Calculated properties

When LiZnN (F-43m) is measured, the volume is 9.67 Å³/atom (diffraction). LiZnN (space group F-43m) was studied in LDA, where its volume equals 9 Å^3/atom. InAl2As3 (space group I-4m2) was studied in PET-OMAD-S (machine-learned potential), where its volume equals 25 Å^3/atom. Within MACE-MPA-0 (machine-learned potential), LiAuGe (space group P63/mmc) is found to have a volume of 17 Å^3/atom. As measured, ScRh3B (Pm-3m) has a volume of 13.56 Å³/atom (diffraction). Within GGA-PBE, ScRh3B (space group Pm-3m) is found to have a volume of 14 Å^3/atom. Experimentally, Sn (I41/amd) at ambient pressure has a volume of 27.05 Å³/atom (diffraction). Within GFN1-xTB (tight binding), β-Sn (at 3 GPa) is found to have a volume of 22 Å^3/atom. Within r²SCAN, NiAs-type ScTe (-2.4% strain applied along the [0001] axis) is found to have a volume of 26 Å^3/atom. Experiment gives SrI2 (Pbca) a volume of 41.45 Å³/atom (diffraction). SrI2 (space group Fm-3m) was studied in PET-OMat-S (machine-learned potential), where its volume equals 44 Å^3/atom. Experiment gives SrF2 (Fm-3m) a volume of 15.54 Å³/atom (diffraction). Within GGA-PBE, cubic SrF2 (space group Fm-3m) is found to have a volume of 17 Å^3/atom. Measurements on CdTe (F-43m) find a volume of 34.01 Å³/atom (diffraction). Within bond-order (force field), CdTe is found to have a volume of 34 Å^3/atom. When unstrained ZrZn2 (Fd-3m) is measured, the volume is 16.86 Å³/atom (diffraction). C15 ZrZn2 (space group Fd-3m) (-2% strain applied along the [001] axis) was studied in LDA, where its volume equals 15 Å^3/atom. Within GGA-PBEsol, Mg6Bi3Sb (space group Cm) is found to have a volume of 27 Å^3/atom. When unstrained ZnSe (F-43m) is measured, the volume is 22.55 Å³/atom (diffraction). ZnSe (under biaxial strain of +2% in the (001) plane) was studied in GGA-PBEsol, where its volume equals 23 Å^3/atom. In the lab, CuBr (F-43m) at ambient pressure shows a volume of 23.03 Å³/atom (diffraction). zinc-blende CuBr (at 0.5 GPa) was studied in GGA-PBEsol, where its volume equals 22 Å^3/atom. Within revPBE, Zr3Sc (space group Pm-3m) is found to have a volume of 24 Å^3/atom. In experiments on unstrained PbS (Fm-3m), the volume is 25.86 Å³/atom (120 K, diffraction). galena (PbS) (space group Fm-3m) (under biaxial strain of -1.5% in the (111) plane) was studied in GGA-PBEsol, where its volume equals 25 Å^3/atom. When KCl (Fm-3m) is measured, the volume is 30.94 Å³/atom (diffraction). KCl was studied in GGA-PBEsol, where its volume equals 30 Å^3/atom. rock-salt MgSe (space group Fm-3m) (+1.5% strain applied along the [110] axis) was studied in RPBE+D3+SOC, where its volume equals 21 Å^3/atom. Experiment gives unstrained ZnS (P63mc) a volume of 19.81 Å³/atom (diffraction). wurtzite ZnS (-1% strain applied along the [0001] axis) was studied in GGA-PBE, where its volume equals 20 Å^3/atom. Mg3InC (space group Pm-3m) was studied in PBEsol+SOC, where its volume equals 18 Å^3/atom. Ag3Rh (space group Pm-3m) was studied in SCAN, where its volume equals 16 Å^3/atom. Within GGA-PBEsol, A15 Mo3Ge (space group Pm-3n) is found to have a volume of 15 Å^3/atom. Within LDA, β′-TiNi2Al is found to have a volume of 12 Å^3/atom. When OsSe2 (Pa-3) is measured, the volume is 17.52 Å³/atom (diffraction). Within GGA-PBEsol, pyrite-type OsSe2 is found to have a volume of 17 Å^3/atom. Within r²SCAN, ordered Ta0.5Nb0.5N (space group P-6m2) (periodic 1/1 multilayer) is found to have a volume of 11 Å^3/atom.